Simulation summary

Calculations on IrNiSrZn in R3m, #160 with PBEsol yield an average DOS within approximately ±0.2 eV of the Fermi level of 0.551 states/eV per atom, a ⟨vF⟩ of 3.715 10⁵ m/s, an arithmetic mean of the Voigt and Reuss shear moduli of 33.31 GPa, a VRH Young's modulus of 88.15 GPa, an elastic modulus C11 of 205.2 GPa and an elastic modulus C12 of 94.55 GPa.
With r2SCAN-L, we obtain for a neutral vacant zirconium site (Va(Zr)) (site 1 of 2) in Mo3N6TiZr2 in P312, #149 (36-atom cell, from the pure elements) (remark: doubtful: it includes the strain energy of another functional's geometry) an energy of formation of 2.59 eV.
Calculations on a neutral vacant zinc site (Va(Zn)) (site 1 of 2) in ordered Mg0.25Cd0.5Zn0.25O in Cm, #8 (32-atom cell) with r²SCAN yield a total magnetization of the cell of 1.999 μB and a highest spin moment of any atom of 0.623 μB.
With rVV10, we obtain for Li3Ca3Zn5Sn in Imm2 (remark: doubtful: it includes the strain energy of another functional's geometry) a formation energy per atom of -0.24 eV per atom.
Calculations on AuSrZn3 in I4mm, #107 with r²SCAN yield a formation energy per atom of -0.41 eV per atom.
With r²SCAN, we obtain for the (110) surface of YAu8Al2 in C2/m (12.1 Å film) an average DOS within approximately ±0.2 eV of the Fermi level of 0.326 states/eV per atom.
Calculations on Ag2O2Pd in Immm, #71 with PBEsol yield a V/N of 13.3 Å³ per atom. When Ag2O2Pd (Immm) is measured, the volume is 13.56 Å³/atom (diffraction).
Calculations on a neutral vacant germanium site (Va(Ge)) (5-fold site) in Ca2Cu4Ge3Zn in P-4m2, #115 (30-atom cell, from the pure elements) with HSE06 (remark: doubtful: it includes the strain energy of another functional's geometry) yield an energy of formation of 1.51 eV.